formula; space group; measured; theory; remark; computed energy band gap [eV]
Y3Fe2Hg; P4/mmm; -; DFT-HSE06; not the ground state; 0.00
Ru2ZrN3; P4/mmm, tetragonal; -; r2SCAN+rVV10; -; 0.00
chalcopyrite silver aluminum diselenide; -; band gap = 2.7 eV (powder, diffuse reflectance); DSH; -; 2.88
Ta2Nb2CN3; Pm, monoclinic; -; DFT-HSE06; -; 0.00